First-principles data

Experimentally, CsSc(SeO3)2 (Pnma) has a = 17.48, b = 5.604, c = 6.992 Å (298 K, diffraction, on the paper's own axes). According to r²SCAN+rVV10, orthorhombic CsSc(SeO3)2 (Pnma) has a lattice constant a of 17.362 Å, a b of 5.621 Å and a length of lattice vector c of 6.861 Å.
In the lab, ScAl (Pm-3m) shows a = 3.45 Å (CsCl type, 298 K). According to optB86b-vdW, B2 ScAl has a lattice constant a of 3.359 Å.
As measured, Pd3P2S8 (P-3m1) has a = 6.836, c = 7.239 Å (trigonal, single crystal). According to OFR2, trigonal Pd3P2S8 (P-3m1) has a lattice constant a of 6.902 Å and a length of lattice vector c of 7.286 Å.
Measurements on CeCo3B2 (P6/mmm) find a = 5.058 Å (298 K). According to vdW-DF-cx, hexagonal CeCo3B2 (P6/mmm) has a lattice constant a of 4.992 Å and a length of lattice vector c of 3.005 Å.
When KY(TeO3)2 (Pnma) is measured, a = 13.563, b = 5.991, c = 8.56 Å (298 K, diffraction, on the paper's own axes). At the r2SCAN level, orthorhombic KY(TeO3)2 (Pnma) shows a lattice constant a of 13.610 Å, a b of 6.005 Å and a length of lattice vector c of 8.593 Å.
In experiments on NaI (Fm-3m), a = 6.46 Å (rock-salt (B1), 298 K). At the rVV10 level, cubic NaI (Fm-3m) shows a lattice constant a of 6.447 Å.
Measurements on La2Hf2O7 (Fd-3m) find a = 10.792 Å (polycrystal, 295 K, synchrotron X-ray diffraction). According to AM05, pyrochlore La2Hf2O7 has a lattice constant a of 10.718 Å.
As measured, RuSe2 (Pa-3) has a = 5.92 Å (C2 (pyrite type)). According to revPBE, RuSe2 (Pa-3) has a lattice constant a of 6.026 Å.
As measured, CoSi (P213) has a = 4.444 Å (B20). According to r2SCAN, epsilon-CoSi has a lattice constant a of 4.384 Å.
Measurements on TiNiSn (F-43m) find a = 5.941 Å (AgAsMg type, powder). At the optB86b-vdW level, half-Heusler TiNiSn shows a lattice constant a of 5.906 Å.
Measurements on BiVO4 (I41/a) find a = 5.147, c = 11.722 Å (tetragonal scheelite type). At the PBE+U level, tetragonal scheelite BiVO4 (I41/a) shows a lattice constant a of 5.171 Å and a length of lattice vector c of 11.770 Å.
Experimentally, YNiGe3 (Cmmm) has a = 4.06, b = 21.529, c = 4.063 Å (SmNiGe3-type orthorhombic, powder XRD, on the paper's own axes). According to HSE06+D3, orthorhombic YNiGe3 (Cmmm) has a lattice constant a of 3.989 Å, a b of 21.278 Å and a length of lattice vector c of 3.996 Å.